- Ca2Bi (I4/mmm), element: F: DFT (r2SCAN) average F binding energy at interstitial sites 6.21 eV/atom, volumetric strain ΔV/V_0 due to filling with F 6.1 %, decomposition energy after filling with fluorine (negative if stable) -12 meV/atom, average binding energy of inserted F 6.21 eV, absolute value of the volume change per inserted fluorine atom 6.1 Å³
- pyroxene-type BiGaO3: DFT (r2SCAN) density 7.80 g/cc, formation energy ΔE_cp relative to the most competing phases 16 meV/atom, crystal binding energy relative to isolated atoms 4.41 eV/atom
- potassium lanthanum ruthenium oxide (KLaRu2O6) (R32, No. 155), transition: Curie: r²SCAN linear response Weiss constant θ from linear-response J_ij 736 K, magnon band width W_mag (linear-response method) 420 meV, magnon stiffness (linear response) 480 meV Å²
- tungsten ruthenium boride (WRuB) (Cmcm, No. 63): DFT (r2SCAN) shear modulus of elasticity 157 GPa, Young's modulus 403 GPa
- rocksalt MnTe: r²SCAN+rVV10 calculated smallest direct gap 1.44 eV; vs experiment: MnTe (NiAs type, P63/mmc): smallest direct gap = 1.3 eV (approximate)
- LiClO4·H2O (P1, No. 1): a fit to the RPA's screening (on r²SCAN's bands) inverse screening length 1.39 Å⁻¹
- potassium silver tantalum sulfide (K2AgTaS4) (Fddd, No. 70): hybrid DFT (HSE06) calculated band gap 3.41 eV
- calcite-type LuBO3: r²SCAN+rVV10 (remark: without LO-TO splitting) ω_max(Γ) 1251 1/cm
- AcOCl (P4/nmm, No. 129): hybrid DFT (HSE06) calculated band gap 5.87 eV
- NiHfWO6 (P42nm): r²SCAN+U ΔE_f -2.54 eV/atom
- CoRh9 intermetallic (C2/m, No. 12): DFT (PBE) ΔE_f 0.02 eV/atom
- HfZrIr intermetallic (I4/mmm, No. 139): DFT (r2SCAN) net magnetization 0.00 μB per atom
- KV2O4 (Pnma): r²SCAN+U maximum local magnetic moment 1.25 μB, μ_0M_s 0.46 T, spin polarization ratio at the Fermi energy (absolute value) 100 %, energy of the lowest non-ferromagnetic order relative to the ferromagnetic state 12 meV per magnetic atom
- double perovskite La2MgHfO6: DFT (PBE) net magnetization 0.00 μB per atom
- Pd5Br2Cl8 (P-1, No. 2): r²SCAN+rVV10 calculated band gap 0.78 eV
- nickel zirconium selenide (NiZrSe2) (P3m1, No. 156): DFT (r2SCAN) density 6.54 g/cc, formation energy ΔE_cp relative to the most competing phases 76 meV/atom, crystal binding energy relative to isolated atoms 4.96 eV/atom, DOS at E_F 0.03 per eV per atom
- Co3RuS8 (R-3): PBEsol+DMFT at 600 K with a fixed double counting minimum of the magnetic-ion character at the VBM and at the CBM (DMFT, 0 if gapless or if the gap is set by a wide band) 0.0 %, site-averaged persistent magnetic moment μ_Co in DMFT 0.9 μB
- lithium vanadium nitride (LiVN2) (R3m, No. 160): DFT (r2SCAN) density 4.04 g/cc, formation energy ΔE_cp relative to the most competing phases 306 meV/atom, crystal binding energy relative to isolated atoms 4.67 eV/atom, DOS at E_F 0.53 per eV per atom
- V4Fe3Ir4Be5 intermetallic (P-43m, No. 215): DFT (r2SCAN) average volume per atom 11.4 Å³/atom
- manganese oxide (Mn16O31) (Cm, No. 8): r²SCAN+U bulk modulus B_0 114 GPa
- cesium chromium fluoride (Cs3CrF5) (P4/mbm, No. 127), transition: Curie: r²SCAN+U fit to orders Curie-Weiss temperature from energy mapping 100 K, spin-wave bandwidth (total-energy mapping method) 26 meV
- Ag2S (P4/nmm): r²SCAN+D4 average volume per atom 21.8 Å³/atom; vs experiment: Ag2S (P21/c): volume = 17.97 Å³/atom (diffraction)
- mercury titanium oxide (HgTiO3) (R3c, No. 161): DFT (LDA) average volume per atom 11.0 Å³/atom
- copper phosphide (CuP2) (P2_1/c, No. 14): DFT (r2SCAN) negative of the reaction energy for O2 uptake 5.76 eV per molecule, first-step gravimetric O2 capacity 47.8 %
- BaAg2SnS4 (I222): r²SCAN+rVV10 bulk modulus B_0 43 GPa
- Tl2OsCl6 (I4/mmm): r²SCAN+rVV10 maximum local magnetic moment 1.14 μB, μ_0M_s 0.00 T
- MgV2Te2Se (Ama2, No. 40): r²SCAN+rVV10 density 5.76 g/cc, formation energy ΔE_cp relative to the most competing phases 50 meV/atom, crystal binding energy relative to isolated atoms 4.10 eV/atom
- Fe2AlTe4 (Fd-3m): DFT (r2SCAN) net magnetization 1.00 μB per atom
- rubidium manganese iron selenide (Rb3MnFeSe4) (Cmm2, No. 35): DFT (r2SCAN) net magnetization 0.00 μB per atom
- cesium iron oxide (CsFe3O6) (P312, No. 149): r²SCAN+U ΔE_f -1.48 eV/atom
- Ca2Zn2SiN4 (C2/m, No. 12): DFT (r2SCAN) calculated band gap 1.20 eV
- cadmium vanadium oxide (CdV2O4) (I4_1/a, No. 88): hybrid DFT (HSE06) calculated smallest direct gap 3.05 eV, density 5.63 g/cc; vs experiment: CdV2O4 (Fd-3m): density = 5500 kg/m³